## W8Ir2PtC7 (P-6m2)
r²SCAN results
formation energy: -0.1 eV/atom

## ScSbO4 (I41md, no. 109)
r²SCAN results
formation energy: -2.5 eV/atom

## Lu3Ti2Pt3 (P63/mcm, no. 193)
r²SCAN results
magnetic moment: 0.3 μB/atom

## RbCa3FeTa3O13 (P21, no. 4)
r²SCAN results
volume: 13 Å³/atom

## (100)-oriented NaLi2SF surface (I4/mcm, no. 140)
r2SCAN+rVV10 results
semilocal electron affinity: 0.01 eV
semilocal ionisation energy: 4.30 eV

## NaInP2S6 (R3, no. 146)
the study of doping limits (r2SCAN+rVV10, against HSE06's band edges) results
p-type doping limit above the valence-band top: 0.94 eV
n-type doping limit below the conduction-band bottom: 0.73 eV
lower doping limit: 0.73 eV

## Sr7BeMn16F48 (Cm, no. 8)
HSE06 results
remark: the magnetic order is undecided
largest atomic moment: 4.26 μB

## (10-13)-oriented NiWN2 surface (P63/mmc, no. 194)
r²SCAN results
work function: 4.7 eV

## LiHf3N4 (R-3m, no. 166)
r²SCAN results
energy above competing phases: 80 meV/atom
states at Fermi level: 0.14 per eV per atom

## Ir3Pt5P3 (Pmmm, no. 47)
r²SCAN results
volume: 15 Å³/atom

## (0001)-oriented KCuMgSnS4 surface (P31, no. 144)
r²SCAN results
remark: may be polar
surface energy: 0.4 J/m2

## Fe7Co9 (Pm-3m, no. 221)
r²SCAN results
shear modulus: 100 GPa
Young's modulus: 258 GPa

## ScGe2VSe6 (Fdd2, no. 43)
r2SCAN+rVV10 results
volume: 24 Å³/atom

## GdAgMg14Se16 (Fmm2)
r²SCAN results
density: 4.60 g/cm³
energy above competing phases: 147 meV/atom

## Al32O45 (R32, no. 155)
HSE06 results
calculated band gap: 0.0 eV

## AlSBr (Pmmn)
rev-vdW-DF2 results
magnetic moment: 0.0 μB/atom

## LiCuHgSiS4 (I-4, no. 82)
HSE06 results
volume: 20 Å³/atom

## Be2Si3CN4 (F222, no. 22)
a calculation of effective masses (r2SCAN on HSE06's structure, without spin-orbit coupling) results
density-of-states mass of the electrons: 0.38 mₑ
density-of-states mass of the holes: 2.39 mₑ
mean hole mass: 1.32 mₑ
electrons' least distance to the next band, among the states near their edge: 0.58 eV
electron mass in the lightest direction: 0.30 mₑ
electron mass in the heaviest direction: 0.59 mₑ

## (10-11)-oriented Hf12N13 surface (R-3, no. 148)
r²SCAN results
work function: 2.8 eV

## TiRu2OsAl2 (Cmmm, no. 65)
r²SCAN results
calculated band gap: 0.0 eV

## Li4Ba3SrAs4 (P-3m1, no. 164)
r²SCAN results
formation energy: -1.2 eV/atom

## half-Heusler HfCoSb (F-43m), (110) surface, no spin
r2SCAN+rVV10 results
ionization potential: 4.2 eV

## Li2Zn3SnS6 (P-421m)
HSE06 results
calculated least direct gap: 3.07 eV
calculated band gap with spin-orbit coupling: 2.99 eV

## tungsten dinitride (P6422, no. 181)
r2SCANh results
magnetic moment: 0.0 μB/atom

## Li2Bi2TeSe3 (R-3m, no. 166)
r2SCAN+rVV10 results
density: 6.50 g/cm³
cohesive energy: 3.11 eV/atom

## cadmium cyanamide (I-42d, no. 122)
r²SCAN results
volume: 17 Å³/atom
observed: CdCN2 (R-3m): volume = 13.10 Å³/atom (diffraction)

## K5Ba3Bi4Hf4O24 (P-43m, no. 215)
LDA results
magnetic moment: 0.0 μB/atom

## Ta2NbS6 (C2/m, no. 12)
rev-vdW-DF2 results
formation energy: -1.1 eV/atom

## SrCu2O2 (I41/amd, no. 141)
r2SCAN+rVV10 results
calculated band gap: 2.0 eV
observed: band gap = 3.3 eV

## Rh2InBi2 (P-3m1, no. 164)
PBEsol results
formation energy: -0.2 eV/atom

## LaY3Hf2Ta2N10 (P1)
HSEsol results
calculated least direct gap: 1.10 eV
density: 9.06 g/cm³
energy above competing phases: 24 meV/atom

## NiAgCd2 (Fm-3m, no. 225)
r²SCAN results
magnetic moment: 0.0 μB/atom